Computed values

Task: estimate the HSE06 hybrid DFT result for GdSI (Pmmn).
Answer: calculated lowest direct bandgap 3.58 eV

Q: What does r²SCAN+rVV10 give for AgCdAlTe3 (I-42d)?
A: The calculated lowest direct bandgap is 1.37 eV.

Task: estimate the HSE06 hybrid DFT result for Na2MgSiO4 (Pc).
Answer: calculated lowest direct bandgap 5.75 eV

Task: estimate the HSE06+D3 result for ordered GaSb0.5As0.5 (I-42d).
Answer: calculated lowest direct bandgap 1.28 eV, crystal density 5.65 g/cm^3 and energy relative to competing phases 17 meV/atom
Experiment gives GaSb0.5As0.5 (alloy, F-43m) a band gap of 0.81 eV.

Q: What does HSE06 hybrid DFT give for Ga4S3 (Pnnm)?
A: The calculated lowest direct bandgap is 1.67 eV and the calculated band gap with SOC is 1.45 eV.

Q: What does HSE06 hybrid DFT give for Cd2ScSbO6 (P21/c)?
A: The calculated lowest direct bandgap is 3.70 eV and the calculated band gap with SOC is 3.70 eV.

Task: estimate the HSE06 hybrid DFT result for Sn2Ge2O7 (C2).
Answer: calculated lowest direct bandgap 3.54 eV

Task: estimate the HSE06 hybrid DFT result for spinel CdGa2O4 (Fd-3m).
Answer: calculated lowest direct bandgap 3.48 eV and calculated band gap with SOC 3.38 eV
In experiments on it, the band gap is 3.5 eV (powder, diffuse reflectance).

Q: What does HSE06+D3 give for CuAlTe2 (I-42d)?
A: The calculated lowest direct bandgap is 2.26 eV, the calculated band gap with SOC is 2.05 eV, the crystal density is 5.46 g/cm^3 and the energy relative to competing phases is -46 meV/atom.
In experiments on CuAlTe2 (I-42d), the band gap is 2.06 eV, the band gap is 2.06 eV (chalcopyrite, 300 K) and the density is 5.5 g/cm³ (chalcopyrite).

Q: What does HSE06 hybrid DFT give for GdBiSe3 (R3m)?
A: The calculated lowest direct bandgap is 1.72 eV and the calculated band gap with SOC is 0.97 eV.

Task: estimate the HSE06 hybrid DFT result for RbNaO (P4/nmm).
Answer: calculated lowest direct bandgap 3.80 eV

Q: What does B3LYP give for Ba7MgW8O32 (P1) (no spin)?
A: The calculated lowest direct bandgap is 6.34 eV and the crystal density is 6.00 g/cm^3.

Q: What does HSE06+D3 give for SrTe3O8 (P42/m)?
A: The calculated lowest direct bandgap is 3.98 eV, the calculated band gap with SOC is 3.89 eV, the crystal density is 6.45 g/cm^3 and the energy relative to competing phases is -39 meV/atom.

Q: What does HSE06 hybrid DFT give for PrMnO4 (P21/c) (remark: 4f levels left out)?
A: The calculated lowest direct bandgap is 2.99 eV and the calculated band gap with SOC is 2.99 eV.

Task: estimate the r2SCAN meta-GGA result for ZnBeSi2N4 (I-4).
Answer: calculated lowest direct bandgap 4.24 eV

Q: What does HSE06 hybrid DFT give for Sm2(CN2)3 (C2/m) (remark: 4f levels left out)?
A: The calculated lowest direct bandgap is 3.72 eV and the calculated band gap with SOC is 3.57 eV.

Task: estimate the HSE06 hybrid DFT result for Ba4Ge2Te5Se3 (P1).
Answer: calculated lowest direct bandgap 1.45 eV and calculated band gap with SOC 1.30 eV

Task: estimate the HSE06 hybrid DFT result for ordered Cd0.5Zn0.5Se (P-4m2).
Answer: calculated lowest direct bandgap 1.77 eV, calculated band gap with SOC 1.63 eV, crystal density 5.37 g/cm^3 and energy relative to competing phases 14 meV/atom
In experiments on Cd0.5Zn0.5Se (alloy, F-43m), the band gap is 2.1 eV (experimental value quoted from Adachi's 2009 compilation).

Q: What does HSE06 hybrid DFT give for chalcopyrite MgSiAs2 (I-42d)?
A: The calculated lowest direct bandgap is 1.82 eV, the crystal density is 3.59 g/cm^3 and the energy relative to competing phases is -13 meV/atom.
When it is measured, the band gap is 1.83 eV.

Task: estimate the HSE06 hybrid DFT result for beta-Tl2TeO3.
Answer: calculated lowest direct bandgap 3.12 eV

Q: What does HSE06 hybrid DFT give for Sr5Nb4O15 (P-3c1)?
A: The calculated lowest direct bandgap is 4.50 eV, the calculated band gap with SOC is 4.46 eV, the crystal density is 5.48 g/cm^3 and the energy relative to competing phases is -5 meV/atom.
In experiments on Sr5Nb4O15 (P-3c1), the band gap is 4.04 eV (powder, diffuse reflectance onset) and the optical gap is 4.04 eV (at an unstated temperature, from the onset of diffuse reflectance, on a powder). In experiments on Sr5Nb4O15 (phase not stated), the density is 5.49 g/cm³ (from XRD lattice parameters).

Task: estimate the HSE06 hybrid DFT result for TlAuBr4 (C2/c).
Answer: calculated lowest direct bandgap 2.18 eV and calculated band gap with SOC 2.06 eV

Q: What does r²SCAN+U give for MgCo2Mn2O8 (Imm2)?
A: The calculated lowest direct bandgap is 2.10 eV.

Task: estimate the HSE06 hybrid DFT result for NaAsF6 (R-3).
Answer: calculated lowest direct bandgap 8.41 eV

Task: estimate the HSE06 hybrid DFT result for KAs4O6(N3) (P6/mmm).
Answer: calculated lowest direct bandgap 4.46 eV

Q: What does HSE06 hybrid DFT give for Ag24S8BrF7 (R3)?
A: The calculated lowest direct bandgap is 1.76 eV.

Q: What does HSE06 hybrid DFT give for Ba3GeO5 (I4/mcm)?
A: The calculated lowest direct bandgap is 4.55 eV and the calculated band gap with SOC is 4.53 eV.

Task: estimate the r²SCANh result for Mg2CdZn2Se5 (Imm2).
Answer: calculated lowest direct bandgap 2.54 eV, crystal density 4.52 g/cm^3 and energy relative to competing phases 13 meV/atom

Task: estimate the HSE06 hybrid DFT result for Ca3PdAs2 (Pnma).
Answer: calculated lowest direct bandgap 0.70 eV and calculated band gap with SOC 0.70 eV

Task: estimate the HSE06 hybrid DFT result for Na2Sn4O9 (P-3c1).
Answer: calculated lowest direct bandgap 3.46 eV

Task: estimate the HSE06+D3 result for BiScTe3 (R3m).
Answer: calculated lowest direct bandgap 1.19 eV, calculated band gap with SOC 0.18 eV, crystal density 7.08 g/cm^3 and energy relative to competing phases 22 meV/atom

Task: estimate the HSE06 hybrid DFT result for FeZrI6 (P-31c).
Answer: calculated lowest direct bandgap 2.42 eV